Calculated properties

When CuSbAs2 in I-42d, no. 122 is calculated with GGA-PBEsol, the V/N is 23.8 Å^3/atom.

When Al2PtPd in P4/mmm, no. 123 is calculated with r2SCAN meta-GGA, the V/N is 14.3 Å^3/atom.

When Li2Ni4As3P in Amm2, no. 38 is calculated with r2SCAN meta-GGA, the V/N is 14.5 Å^3/atom.

When Cs2HgGeSe4 in I-42m is calculated with PET-OMAD-S (machine-learned potential), the V/N is 31.4 Å^3/atom.

We ran MACE-MPA-0 (machine-learned potential) on Sc6N3SO2 in C2/m and found that its V/N is 12.2 Å^3/atom.

When BSi2P in I-42d, no. 122 is calculated with MACE-MPA-0 (machine-learned potential), the V/N is 15.0 Å^3/atom.

We ran r²SCAN+D3(BJ)-ATM on Ca3W2O9 in R-3m and found that its V/N is 11.9 Å^3/atom.

When InGa2N2As in P3m1, no. 156 (+2.4% biaxial strain in the (10-10) plane) is calculated with GGA-PBEsol, the V/N is 16.6 Å^3/atom.

Measurements on BaBr2 (Pnma) find a volume of 33.90 Å³/atom (diffraction). We ran HSE06 hybrid DFT on fluorite-type BaBr2 and found that its V/N is 38.4 Å^3/atom.

We ran DFT-LDA on InGaBi2 in P3m1, no. 156 and found that its V/N is 34.2 Å^3/atom.

In experiments on PtB (P63/mmc), the volume is 9.91 Å³/atom (diffraction). When PtB in I4/mmm, no. 139 is calculated with TPSS, the V/N is 13.8 Å^3/atom.

We ran GGA-PBEsol on Ca4PoTe3 in Pm-3m and found that its V/N is 31.8 Å^3/atom.

When HfZrTi2N4 in Pmmm is calculated with PET-MAD-S 1.6 (machine-learned potential), the V/N is 10.9 Å^3/atom.

We ran r2SCAN meta-GGA on HfTi2Ga in Pmmm, no. 47 and found that its V/N is 17.5 Å^3/atom.

We ran GGA-PBEsol on TiCo4Ag3 in I4/mmm, no. 139 (remark: doubtful) and found that its V/N is 13.3 Å^3/atom.

We ran MACE-MPA-0 (machine-learned potential) on Pb3SnO in Pm-3m, no. 221 and found that its V/N is 26.1 Å^3/atom.

When K2HfI6 in R-3, no. 148 is calculated with rVV10, the V/N is 40.8 Å^3/atom.

When Na2CdTe2 in P3m1, no. 156 is calculated with GGA-PBEsol, the V/N is 29.9 Å^3/atom.

When CsRbLi2BrCl3 in Cm is calculated with MS1, the V/N is 30.2 Å^3/atom.

When Ti4MoCo3 in P4/mmm, no. 123 is calculated with r²SCAN+rVV10, the V/N is 13.5 Å^3/atom.

When Y2O2Se in P-3m1, no. 164 (+1.2% biaxial strain in the (0001) plane) is calculated with DFT-LDA, the V/N is 16.7 Å^3/atom.

We ran HSE06 hybrid DFT on Mg3BiClI2 in Pm and found that its V/N is 37.7 Å^3/atom.

When RbSc2Cl7 in Cmmm, no. 65 (-1.5% biaxial strain in the (001) plane) is calculated with r2SCAN meta-GGA, the V/N is 25.8 Å^3/atom.

When FeCo (Pm-3m) is measured, the volume is 11.66 Å³/atom (diffraction). We ran HSE06 hybrid DFT on L10 FeCo in P4/mmm, no. 123 and found that its V/N is 11.8 Å^3/atom.

When MgNb2Rh3 in P4/mmm, no. 123 is calculated with r2SCAN meta-GGA, the V/N is 15.4 Å^3/atom.

As measured, unstrained AlN (P63mc) has a volume of 10.43 Å³/atom (diffraction). We ran r2SCAN meta-GGA on wurtzite AlN in P63mc, no. 186 (-0.8% biaxial strain in the (11-20) plane) and found that its V/N is 10.3 Å^3/atom.

We ran HISS on NbW2Mo9 in Immm, no. 71 (+1.5% biaxial strain in the (010) plane) and found that its V/N is 15.8 Å^3/atom.

We ran GGA-PBEsol on Ti3Zn2Cd in Cmmm, no. 65 and found that its V/N is 15.9 Å^3/atom.

When Nb4N2SnS in P-6m2 is calculated with r2SCAN meta-GGA, the V/N is 14.8 Å^3/atom.

When CrFe4 in I4/mmm, no. 139 is calculated with GGA-PBEsol, the V/N is 10.9 Å^3/atom.

When Ti7MnGe4 in C2/m, no. 12 (-0.8% biaxial strain in the (001) plane) is calculated with HSE06 hybrid DFT, the V/N is 15.2 Å^3/atom.

When BaMgB2O5 in C2 is calculated with r²SCAN+D3(BJ), the V/N is 12.9 Å^3/atom.